DFT results

BaAg₂In₂ in Pnma, no. 62, (101) slab
functional: r2SCAN meta-GGA
specific surface energy: 0.70 J/m^2

HoMgNi in Cmcm, no. 63, (010) slab, spin-restricted
functional: r2SCAN meta-GGA
vacuum work function: 3.53 eV

Ga₂AlTe₃ in C2/m, no. 12
functional: vdW-DF3-opt2
area-normalized exfoliation energy: 16.6 meV/Å^2
single-layer E_vac − E_VBM (E_vac − E_F for a metal): 5.241 eV
areal magnetization of an isolated monolayer: 0 μB per nm²
theoretical difference between the minimum direct gap and the fundamental band gap of the freestanding monolayer: 0.00 eV
theoretical bulk-to-monolayer band-gap widening: 0.46 eV

BaRhHf₇O₁₆ in R3, no. 146
functional: r²SCAN0
theoretical density: 9.36 g/cm³

beta-Cu₂HgI₄
functional: HSE06 hybrid DFT
theoretical smallest direct gap: 1.80 eV
theoretical E_g (with SOC): 1.56 eV
experiment: Cu2HgI4 (I-42m): band gap = 1.96 eV (film, optical measurement)

Y₃ScO in Pm3̄m, no. 221
functional: r2SCAN meta-GGA
net magnetization: 0.00 μB/atom

Y₂AuGe in Amm2, no. 38
functional: r2SCAN meta-GGA
theoretical density: 7.82 g/cm³
energy relative to competing phases: -10 meV/atom
cohesive energy of the solid: 4.88 eV atom⁻¹
Fermi-level density of states: 0.31 per eV per atom

Pb₃Bi₂Se₆ in R3̄m, no. 166
functional: optB86b-vdW
theoretical density: 7.86 g/cm³
energy relative to competing phases: 3 meV/atom